DFT results

USrRa4O8 (P-1); r2SCAN meta-GGA; average volume per atom 20.2 Å³/atom
NbO2I (Pnma); HSE06+D3; formation energy from the elements -2.05 eV/atom
Rh2NiTh3 (Cmcm); r2SCAN meta-GGA; formation energy from the elements -0.79 eV/atom
Bi3Ba4 (I-43d); r2SCAN meta-GGA; average volume per atom 43.5 Å³/atom [observed: volume = 41.94 Å³/atom (diffraction)]
CaIBr (R-3); DFT (PBE); volumetric mass density 2.46 g cm⁻³; decomposition energy (negative if stable) 30 meV per atom; cohesive energy per atom 3.36 eV/atom
NiGe2 (Fm-3m); r2SCAN meta-GGA; volumetric mass density 7.39 g cm⁻³; decomposition energy (negative if stable) 63 meV per atom; cohesive energy per atom 4.25 eV/atom; total density of states (TDOS) at EF 0.34 per eV per atom
BiBaLi (P4/nmm); r2SCAN+rVV10; average volume per atom 32.2 Å³/atom
CrO3 (Cm); r2SCAN+rVV10; formation energy from the elements -1.59 eV/atom [observed: CrO3 (orthorhombic, Ama2): formation enthalpy = -589.5 kJ/mol (298 K)]
rhombohedral CrCl3; HSE06 hybrid DFT; bandgap calculated with the HSE06 hybrid functional 3.90 eV [observed: optical gap = 1.76 eV (single crystal, low-temperature absorbance)]
Au2K2P2Se6 (C2/m); r2SCAN+rVV10; net magnetization 0.00 μ_B/atom
AlCuFe2 (F-43m); r2SCAN meta-GGA; net magnetization 1.25 μ_B/atom [observed: saturation moment per atom = 0.825 μB (polycrystal, 5 K, SQUID magnetometry at 5 T)]
Cd2AsCl2 (P21/c); r2SCAN+rVV10; average volume per atom 25.5 Å³/atom [observed: volume = 25.63 Å³/atom (diffraction)]
NaBeN (Pnma); r2SCAN meta-GGA; volumetric mass density 2.41 g cm⁻³; decomposition energy (negative if stable) 143 meV per atom; cohesive energy per atom 3.82 eV/atom
ThSr6O8 (Fm-3m); r2SCAN meta-GGA; average volume per atom 18.5 Å³/atom
ZnBa2Br4F2 (Pm); r2SCAN meta-GGA; net magnetization 0.00 μ_B/atom
LiHCO3·H2O (P1); r2SCAN meta-GGA; formation energy from the elements -1.42 eV/atom